Compound & Symmetry & Case & Functional & Remark & Formation enthalpy [eV atom⁻¹] & experiment \\
\hline
Na2ZnSiO4 & Pc & - & r²SCAN & - & -2.38 & - \\
YB2C2 & P4/mbm & - & GGA-PBEsol & - & -0.51 & - \\
In6TeSe2S3 & Cm & two-dimensional crystal, 1 ML & PBE+D3(BJ) & - & -0.42 & - \\
Bi2SeTe2 & R3m & sheet, 1 layer & SevenNet-0 (machine-learned potential) & doubtful: it includes the strain energy of another functional's geometry & -0.30 & - \\
Ge4SSe3 & Pm & - & r2SCAN+rVV10 & - & -0.24 & - \\
ScP & P63/mmc & - & r²SCAN & doubtful: it includes the strain energy of another functional's geometry & -1.65 & ScP (Fm-3m): formation enthalpy = -343 kJ/mol (298 K, Knudsen effusion at 1767-2209 K) \\
ZnGe2O5 & Cmcm & - & r²SCAN & - & -1.68 & - \\
MnRe3Ni8In4 & Pm-3m & - & SevenNet-l3i5 (machine-learned potential) & - & 0.18 & - \\